Calculated properties

* cadmium oxyorthosilicate (P4/nmm), V_Cd^{0} defect, Cd-rich: r2SCAN meta-GGA formation energy E_f 5.19 eV
* CaO4Y (Cm): r2SCAN, with HSE06's ε∞ static dielectric constant 9.0
* γ-caesium lead triiodide(1 0 1) surface: HSE06, as a correction to r2SCAN HSE06 electron affinity 3.08 eV, ionisation energy (IE) of the most stable crystal face calculated with HSE06 6.32 eV; vs measured: CsPbI3 (orthorhombic perovskite, Pnma): ionisation energy 6.25 eV (film, UPS with fitted band onset)
* MoNi3 (Pmmn): r2SCAN meta-GGA formation energy -0.06 eV per atom